Simulation summary

Compound; Space group; Case; measured; Method; Remark; Result
NbSi8Ti2V; Pmm2; Ge_Si defect (site 1 of 8), 12.5% Ge doping; -; revPBE; -; DOS within ~0.4 eV of E_F 0.450 states/eV per atom
HfTiSi4; F222; neutral Si vacancy (14-fold site), 36-atom cell, from the pure elements; -; PBEsol; -; ΔE_f 2.6 eV
ordered Hf0.5Ti0.5O2; I4_1/a; -; Hf0.5Ti0.5O2 (orthorhombic, Pbcn): optical gap 3.42 eV (film, annealed, indirect allowed transition, XPS Hf:Ti 0.38:0.62, optical absorption); HSE06; -; calculated E_gap 4.8 eV
Sr2TiNbO6; P4/mmm; Mn substituting for Ti, 1 in 4; -; r²SCAN; -; "a-axis lattice constant 5.641 Å; lattice constant c 4.000 Å; per-atom volume change ΔV/V_0 1.282 %"
Ag2Mg4Ga2Se3S5; P1; -; -; mBJ; -; direction-averaged hole mass m_h (harmonic mean) 1.528 mₑ
WFe2B3; Amm2; -; -; PBE; -; "DOS within ~0.4 eV of E_F 0.634 states/eV per atom; spin polarisation near the Fermi level -30.05 %; maximum atom-resolved spin moment 1.561 Bohr magnetons"
ordered AlP0.6Sb0.4; R3m; neutral Al_Sb defect (site 2 of 2), 40-site supercell, all Δμ = 0 relative to the elemental phases; -; LDA; doubtful: it includes the strain energy of another functional's geometry; ΔE_f 1.8 eV
MoSSe; P-3m1; sheet, 3 layers; -; optB88-vdW; doubtful; electron affinity (EA) 4.9 eV
CSi3; P3m1; (11-20) surface, 6.8 Å film; -; PBEsol; -; ionisation energy 4.7 eV
IrTe2; C2/m; -; -; optB88-vdW; -; DOS within ~0.2 eV of E_F 0.242 states/eV per atom
Al4C4Th; I4/m; Zn_Al defect, 1-in-12 replacement; -; r²SCAN; -; DOS within ~0.4 eV of E_F 0.247 states/eV per atom
ordered InSe0.5S0.5; Pmn2_1; -; -; PET-OMat-S (machine-learned potential); without LO-TO splitting; ω_max(Γ) 293 cm⁻¹
ordered In0.25Al0.25Ga0.5As0.75Sb0.25; Cm; -; -; PBE; doubtful: it includes the strain energy of another functional's geometry; formation energy per atom -0.3 eV/atom
LiO2Sb; P4mm; 2D sheet, 2L; -; rev-vdW-DF2; -; direction-averaged hole mass m_h (harmonic mean) 0.722 mₑ
Pd3PtTe4; P-3m1; (10-10) surface, 7.2 Å film; -; PBEsol; -; calculated E_gap 0.0 eV
ordered FeNiAs0.5P0.5; R-3m; -; -; PET-OMat-S (machine-learned potential); -; formation energy per atom -0.3 eV/atom
monoclinic InSe; -; 2D sheet, 3L; InSe (layered, R3m): electron affinity 4.45 eV (few layers); HSE06@PBE; -; electron affinity (EA) 3.9 eV
rock-salt ClK; -; (110) surface, t_film = 8.8 Å; ClK (Fm-3m): ionisation energy 8.6 eV (slow-electron absorption); PBEsol; -; ionisation energy 5.9 eV
Hf4ZrNbC2N4; Amm2; -; -; PBEsol; -; "DOS within ~0.4 eV of E_F 0.276 states/eV per atom; ΔE_mix vs. I4mm Hf2ZrCN2 and I4mm Hf2NbCN2 -0.032 meV atom⁻¹"
alpha-Ga2O3; R-3c; (0001) surface, 11.2 Å film; -; HSE06@PBE; -; ionisation energy 8.2 eV
ordered HfSn0.25Ge0.25Si0.5O4; P-4m2; neutral Si_Hf defect (site 3 of 3), 24-atom supercell; -; PBEsol; -; "calculated widest band gap in the vicinity of the Fermi level 2.063 eV; calculated energy gap between occupied and unoccupied states 2.063 eV"
SnGeSi2O8; P3; -; -; SevenNet-l3i5 (machine-learned potential); doubtful: the cell and its end members may not have kept one structure; ΔE_mix vs. P321 GeSiO4 and P321 SnSiO4 -6.401 meV atom⁻¹
BiO2Y2; I4/mmm; -; -; r²SCAN; -; V/N 20 Å³ per atom
Br2Pb; -; Sb_Pb defect in a sheet, 25% Sb doping; -; PBEsol; -; ionisation energy 5.2 eV